Simulation summary

Within r2SCAN+D4, I substituting for Se (3-fold site) in rhombohedral Bi2Se3 (R-3m) (1 in 21) (remark: doubtful: it includes the strain energy of another functional's geometry) is found to have a substitution energy E$_{sub}$ of 0.24 eV.
Within PBEsol, TlRuF$_{6}$ (R-3m) is found to have an E$_{f}$ of -1.83 eV atom⁻¹.
Zr substituting for Al in RuAl2 (Fddd) (1 in 16) was studied in r2SCAN+D3(BJ), where its calculated largest gap near E$_{F}$ equals 0.306 eV and its calculated energy gap between occupied and unoccupied states equals 0.000 eV. Measurements on undoped RuAl2 (Fddd) find a band gap of 0.3 eV (polycrystal, 95% dense, Arrhenius fit of resistivity above 500 K).
AgAu(11-20) (P-6m2) (thickness t = 8.6 Å) was studied in r2SCAN, where its avg. NN distance r$_{NN}$ equals 2.790 Å, its separation of the film's two opposite outermost atomic planes equals 7.165 Å and its shortest interatomic distance d$_{min}$ equals 2.722 Å.
Within r2SCAN, Cd$_{2}$Mg$_{2}$S$_{2}$TeSe (Pm) is found to have a polycrystalline shear wave velocity of 1.980 km/s and an elastic-constant Debye temperature T$_{D}$ of 220.5 K.
AlPd$_{14}$Hf (P4/mmm) was studied in PBEsol, where its density of electronic states g(E) within roughly 0.4 eV on either side of the Fermi level equals 0.998 states/eV per atom.
Within PBEsol, Al$_{2}$Ba$_{3}$O$_{6}$ (I4/mmm) is found to have a volume of 14.7 Å³/atom.
IrCs$_{2}$Cl$_{4}$Br$_{2}$ (I4/mmm) was studied in HSE06, where its net magnetization equals 0.11 μ_B/atom.
Within PBEsol, PdRu$_{2}$Hf$_{3}$ (P4/mmm) is found to have a density of electronic states g(E) within roughly 0.2 eV on either side of the Fermi level of 0.583 states/eV per atom, a G$_{Hill}$ of 68.39 GPa, a Hill Young's modulus E$_{H}$ of 183.3 GPa, a C$_{11}$ of 316.1 GPa, a C$_{12}$ of 118.7 GPa and a C$_{13}$ of 157.4 GPa.
Within HSE06, Cl on the S site in Sc$_{4}$PSe$_{2}$S (P2/m) (1/4 substitution) is found to have a density of electronic states g(E) within roughly 0.4 eV on either side of the Fermi level of 0.365 states/eV per atom.
A neutral vacant Cs site in PbMgCs$_{2}$ (Cmcm) (32-atom supercell) was studied in r2SCAN, where its calculated largest gap near E$_{F}$ equals 0.239 eV and its calculated energy gap between occupied and unoccupied states equals 0.000 eV.
Within HSE06, a neutral P self-interstitial in Cu$_{2}$Zr$_{2}$P$_{3}$ (P-1) (28-atom supercell) is found to have a density of electronic states g(E) within roughly 0.4 eV on either side of the Fermi level of 0.259 states/eV per atom.